Bi2MoO6 (space group Pca21) by DFT-r2SCAN => V/N 13.9 Å³/atom [experiment: volume 13.62 Å³/atom (diffraction)]
Ga2Mg3S6 (space group #146) by DFT-r2SCAN => V/N 23.0 Å³/atom
Ga3N3OZn (space group #1) by DFT-r2SCAN => V/N 11.5 Å³/atom
Ca3O32P8PdV4 (space group #12) by r2SCAN+U => V/N 11.8 Å³/atom
Hf6RuSb2 (space group #189) by DFT-r2SCAN => V/N 21.0 Å³/atom
CTa2 (space group #60) by DFT-r2SCAN => V/N 13.8 Å³/atom [experiment: CTa2 (P-3m1): volume 13.77 Å³/atom (293 K, diffraction)]
Ag2Lu2Sn (space group #127) by DFT-r2SCAN => V/N 22.4 Å³/atom
Ni12ScSn3 (space group #123) by DFT-r2SCAN => V/N 12.5 Å³/atom
Cs3As2Cl9 (space group P-3m1) by r2SCAN+rVV10 => V/N 29.5 Å³/atom
Ga8NbPd16Zr7 (space group #225) by DFT-r2SCAN => V/N 16.4 Å³/atom
BeCN2 (space group #119) by r2SCAN+rVV10 => V/N 9.4 Å³/atom
CaFeMg14O16 (space group #47) by r2SCAN+U+rVV10 => V/N 9.6 Å³/atom
LaPt2Zn4 (space group #136) by DFT-r2SCAN => V/N 17.6 Å³/atom
RbCu2TaSe4 (space group Ama2) by r2SCAN+rVV10 => V/N 26.1 Å³/atom [experiment: volume 26.66 Å³/atom (diffraction)]
Ge2MnSe4 (space group #40) by DFT-r2SCAN => V/N 25.2 Å³/atom
Ruddlesden-Popper Ba2O4Pb (space group #139) by DFT-r2SCAN => V/N 17.8 Å³/atom [experiment: volume 17.44 Å³/atom (diffraction)]
Cu2K2SnTe4 (space group #42) by r2SCAN+rVV10 => V/N 28.9 Å³/atom
Sc5Se8 (space group C2/m) by DFT-PBEsol => V/N 23.9 Å³/atom
α-NbPt3 by r2SCAN+rVV10 => V/N 15.5 Å³/atom [experiment: NbPt3 (P21/m): volume 15.35 Å³/atom (diffraction)]
Nb2GaC MAX phase (space group P63/mmc) by r2SCAN+rVV10 => V/N 14.3 Å³/atom
MgCu3Au4 (space group I4/mmm) by DFT-r2SCAN => V/N 15.2 Å³/atom
In6O12W (space group #148) by r2SCANh => V/N 12.2 Å³/atom [experiment: volume 12.19 Å³/atom (diffraction)]
O7V4 (space group #2) by r2SCAN+U+rVV10 => V/N 10.1 Å³/atom [experiment: volume 9.82 Å³/atom (diffraction)]
Fe2Ge2Th (space group #139) by DFT-r2SCAN => V/N 17.6 Å³/atom
NiAs-type PV by r2SCAN+rVV10 => V/N 13.8 Å³/atom [experiment: volume 13.62 Å³/atom (diffraction)]
Bi4Ta2O11 (space group P-1) by DFT-r2SCAN => V/N 14.6 Å³/atom
ScAu2Al (space group Fm-3m) by r2SCAN+rVV10 => V/N 17.4 Å³/atom
Be7PtS16Zn8 (space group #1) by DFT-r2SCAN => V/N 17.3 Å³/atom
AsLa4Te3 (space group #65) by DFT-r2SCAN => V/N 33.2 Å³/atom
Ge2Ru (space group #12) by DFT-PBEsol => V/N 15.3 Å³/atom
Cu2Ga2Sm (space group #129) by DFT-r2SCAN => V/N 17.2 Å³/atom
Ti3Co2In3 (space group P-62m) by DFT-r2SCAN => V/N 16.6 Å³/atom